First-principles data

## rock-salt vanadium carbide (No. 225), P substitutional on C, 1 out of 16
DFT (r2SCAN) results
lattice constant a: 4.196 Å
⟨d⟩ from the doped site to its 6 NNs: 2.282 Å
change in cell volume per atom: 3.487 %

## rhombohedral caesium oxide (No. 166), (11-20) surface, thickness t = 10.7 Å
PBE+D3(BJ) results
conduction band minimum below the vacuum level: 1.56 eV
experiment: Cs2O (R-3m): electron affinity = 0.6 eV (approximate)

## trigonal ordered Sc0.5Al0.5N (No. 156), C substitutional on N (next to 1 Al and 3 Sc), 1 out of 18
DFT (r2SCAN) results
remark: doubtful: it includes the strain energy of another functional's geometry
ΔE_sub: 5.08 eV

## InB2Sb3 (Imm2), (100) surface, 5.9 Å film
DFT (PBE) results
mean NN distance: 2.383 Å
vertical distance between the film's topmost and bottommost nuclei: 4.915 Å
smallest interatomic separation: 2.261 Å

## trigonal ordered ZnSe0.5Te0.5 (No. 156)
SevenNet-0 (machine-learned potential) results
E_f: -0.58 eV per atom

## rock-salt silver chloride (No. 225), (110) surface, thickness t = 3.9 Å
DFT (PBEsol) results
conduction band minimum below the vacuum level: 4.33 eV
experiment: AgCl (Fm-3m): electron affinity = 3 eV

## monoclinic Bi3Sb (No. 8), (010) surface, thickness t = 6.8 Å
DFT (PBE) results
work function: 4.02 eV

## rhombohedral Bi2FeO6Sc (No. 146), Sn substitutional on Bi (site 2 of 2), 1 out of 6
DFT (PBEsol) results
net spin magnetization integrated over the cell: 14 Bohr magnetons
largest local magnetic moment (spin contribution): 3.882 Bohr magnetons

## B2 TiCo (Pm-3m)
DFT (PBE) results
lattice constant a: 2.981 Å
density: 6.696 g/cm3
mean NN distance: 2.582 Å
smallest interatomic separation: 2.582 Å
experiment: a = 2.988 Å (cubic)

## cubic barium zirconate, Hf substitutional on Zr, 1 out of 7
HSE06@PBE results
calculated max. energy gap near EF: 5.024 eV
calculated highest occupied to lowest unoccupied eigenvalue gap: 5.024 eV
experiment: BaZrO3 (Pm-3m): optical gap = 4.76 eV (assuming an indirect gap, at an unstated temperature, from a Tauc plot of transmission, on a single crystal)

## 1H-AlCaSi (No. 187), (11-20) surface, thickness t = 4.2 Å
DFT (PBEsol) results
work function: 3.80 eV

## Cr3Si-type AlMo3
r²SCAN+rVV10 results
near-Fermi-level density of states (DOS, window half-width ≈ 0.4 eV): 0.422 states/eV per atom